Computed values

Calculations on TaMoO4 (space group P21/c) with PBEsol yield a DOS within ~0.4 eV of EF of 0.321 states/eV per atom and a spin polarization P close to the Fermi level of 25.92 %.
With rVV10, we obtain for CaGeMoO6 (space group P312) a hole conductivity effective mass (directional harmonic mean) of 2.321 m0.
With PET-MAD-S 1.6 (machine-learned potential), we obtain for Nb5N6 (space group P63/mcm) (-1.5% biaxial strain in the (10-10) plane, other dimensions held) a strain energy per atom of 9.632 meV atom⁻¹ and a mean biaxial stress (tension positive) of -9.623 GPa.
Calculations on Ta2LiNaO6 (space group R32) with PBE yield a formation energy per atom of -2.63 eV atom⁻¹.
Calculations on a sheet of VPBr (+2% biaxial strain in its plane) with r2SCAN yield a DOS within ~0.2 eV of EF of 0.550 states/eV per atom and a highest spin moment of any atom of 0.426 Bohr magnetons.
With GW (G0W0@LDA), we obtain for 2H-molybdenum ditelluride (+2% (0001) biaxial strain) a computed minimum vertical band gap of 1.226 eV. In the lab, unstrained MoTe2 (P63/mmc) shows a smallest direct gap of 1.06 eV (spectroscopic ellipsometry).
Calculations on AlB5As6 (space group Amm2) with GFN1-xTB (tight binding) (remark: without LO-TO splitting) yield a highest Γ-point phonon frequency of 947 cm^-1.
Calculations on WV3 (space group Fm-3m) with PBEsol (remark: without LO-TO splitting) yield a highest Γ-point phonon frequency of 288 cm^-1.
Calculations on ZrHfSr2O6 (space group P4/mmm) (P = 6 GPa) with PBEsol yield a Voigt–Reuss–Hill shear modulus of 107.4 GPa, a VRH-averaged elastic modulus E of 272.4 GPa, an elastic stiffness coefficient c11 of 330.8 GPa, an elastic stiffness coefficient c12 of 168.8 GPa and an elastic stiffness coefficient c13 of 87.50 GPa.
With PBEsol, we obtain for Ta2LuYO8 (space group P2) an εs of 17.1.
With r2SCAN, we obtain for SiO2 (space group I4/mmm) (+0.5% biaxial strain in the (001) plane) a computed minimum vertical band gap of 6.055 eV. When unstrained SiO2 (P42/mnm) is measured, the optical gap is 8.75 eV (single crystal, 290 K, optical absorption threshold).
Calculations on rock-salt tin antimonide (space group Fm-3m) with optB86b-vdW yield a volume per atom of 29.1 A^3/atom. In experiments on SnSb (Fm-3m), the volume is 28.79 Å³/atom (diffraction).
With EAM (force field), we obtain for AlPtMo6 (space group Pm-3) (remark: without LO-TO splitting) a highest Γ-point phonon frequency of 332 cm^-1.
Calculations on AsI3 (arsenic triiodide) (space group R-3) (ε_[1-100] = +1.6%, uniaxial) with r²SCAN+D4 yield a computed minimum vertical band gap of 2.405 eV.
Calculations on ScGaO3 (space group R32) with PBE yield a formation energy per atom of -2.63 eV atom⁻¹.
Calculations on ZrHfPb2O6 (space group Fm-3m) with PBEsol yield an effective mass of electrons of 0.26 m0.